Task: estimate the r²SCAN result for AgMg2InS4 (Pmn21).
Answer: shear modulus 18 GPa and Young's modulus 48 GPa

Experiment gives Ba2PdO3 (Immm) a volume of 17.39 Å³/atom (diffraction).
Task: estimate the HSE06 result for Ba2PdO3 (Immm, no. 71).
Answer: volume 17 Å³ per atom

Task: estimate the r²SCAN result for the (001) face of Sc2AsS (I41/amd, no. 141).
Answer: adsorption energy of whole NH3 in r2SCAN -0.83 eV

Q: What does r²SCAN give for Cu2Ta4O11 (C2/c, no. 15)?
A: The formation energy is -2.6 eV per atom.

Task: estimate the an optimally tuned hybrid (PBE-based, with a spin-orbit correction) result for SrBiSbO6 (P312, no. 149).
Answer: calculated excess of the least direct gap over the band gap, by the optimally tuned hybrid 0.14 eV

Task: estimate the r²SCAN result for Cd2GeS4 (Fd-3m, no. 227).
Answer: net magnetic moment 0.0 μB per atom

Q: What does HSE06 give for Zn2W3O8 (P63mc, no. 186)?
A: The calculated band gap is 3.0 eV.

Task: estimate the r2SCAN+rVV10 result for the (110) face of W(NH3)O3 (Pc, no. 7) (remark: may be polar).
Answer: surface energy 1.1 J/m²

Q: What does r²SCAN give for Ba8Cd8O15(O2) (P1, no. 1) (spin-paired calculation)?
A: The density is 6.78 g/cm³ and the cohesive energy is 4.19 eV/atom.

Task: estimate the r2SCAN+U result for Rb2CuFeF6 (Fm-3m, no. 225).
Answer: density 4.65 g/cm³ and energy above competing phases 55 meV/atom

Q: What does r²SCAN give for Nd6Ge2RuS14 (P3)?
A: The density is 5.01 g/cm³ and the energy above competing phases is 1 meV/atom.

Q: What does r²SCAN give for Ti3Hg2C2 (R-3m, no. 166)?
A: The density is 9.37 g/cm³, the energy above competing phases is -22 meV/atom, the cohesive energy is 5.02 eV/atom and the states at Fermi level is 0.29 per eV per atom.

Q: What does an estimate of Ce³⁺'s light (PBEsol ΔSCF and a learned potential's force constants) give for Rb2GdScO4 (Pbcm, no. 57)?
A: The estimated Stokes shift of Ce³⁺ is 0.23 eV and the estimated width of each of Ce³⁺'s two emission bands at 300 K is 211 meV.

Task: estimate the r²SCAN result for Sr8NiFe6RhO24 (P4/mmm, no. 123).
Answer: formation energy -2.2 eV per atom

Q: What does r²SCAN give for Ti3Au2C2 (P-3m1, no. 164)?
A: The volume is 13 Å³ per atom.

Q: What does r2SCAN+rVV10 give for Al5As3S3 (Pna21, no. 33)?
A: The bulk modulus is 53 GPa.

Task: estimate the r²SCAN result for LiCa9PbCuNi4Si8O32 (P1, no. 1).
Answer: largest atomic moment 1.66 μB, magnetisation 0.00 T and lead of parallel spins over the best other order -1 meV per magnetic atom

Task: estimate the r2SCAN+rVV10 result for Li3Sb(OH)6Cl2 (C2).
Answer: shear modulus 10 GPa and Young's modulus 27 GPa

Task: estimate the r2SCAN+rVV10 result for AgIn3As2Te2 (P-4m2).
Answer: volume 31 Å³ per atom

Q: What does HSE06 give for CuMg8Ni15O24 (Cm, no. 8)?
A: The density is 5.76 g/cm³ and the energy above competing phases is 12 meV/atom.

Task: estimate the r²SCAN result for Ge2Nb9S6 (P-62m, no. 189).
Answer: density 6.18 g/cm³, cohesive energy 5.83 eV/atom and states at Fermi level 0.519 per eV per atom

Task: estimate the r²SCAN result for the (10-17) face of Ta2MnCo3 (R-3m, no. 166).
Answer: work function 4.2 eV

Q: What does r²SCAN give for Ba3Pd2 (C2/m, no. 12)?
A: The density is 5.48 g/cm³ and the cohesive energy is 3.35 eV/atom.

Q: What does DD-RSH-CAM give for Y3ScO6 (R-3, no. 148)?
A: The calculated band gap by DD-RSH-CAM is 7.57 eV.

Task: estimate the r²SCAN result for LiYb2YSeS3 (Pnma, no. 62).
Answer: formation energy -2.2 eV per atom

Q: What does r²SCAN give for PbLu15Ti16O56 (Cm)?
A: The formation energy is -3.5 eV per atom.

Q: What does HSE06 give for Sr5LaAlHf3Ge2O18 (P3, no. 143)?
A: The calculated band gap is 6.4 eV.

Q: What does r²SCAN give for the (11-22) face of La3AlN (P63/mmc, no. 194)?
A: The surface energy is 1.0 J/m².

Q: What does r²SCAN give for Be2PoTe (Pna21, no. 33)?
A: The calculated band gap is 2.3 eV.

Q: What does r2SCAN+rVV10 give for α-ZnC2O4·2H2O?
A: The hole self-trapping energy is 0.86 eV and the depth of the self-trapped hole's level is 3.08 eV.

Q: What does r²SCAN give for GdNi7O12 (Im-3)?
A: The density is 6.87 g/cm³, the energy above competing phases is 30 meV/atom, the cohesive energy is 4.92 eV/atom and the states at Fermi level is 0.15 per eV per atom.

Measurements on CdTiO3 (Pnma) find a band gap of 2.8 eV (powder, diffuse reflectance) and a density of 6.5 g/cm³ (orthorhombic, 298 K).
Task: estimate the HSE06+D3 result for perovskite cadmium metatitanate (Pnma, no. 62).
Answer: calculated least direct gap 3.81 eV and density 6.49 g/cm³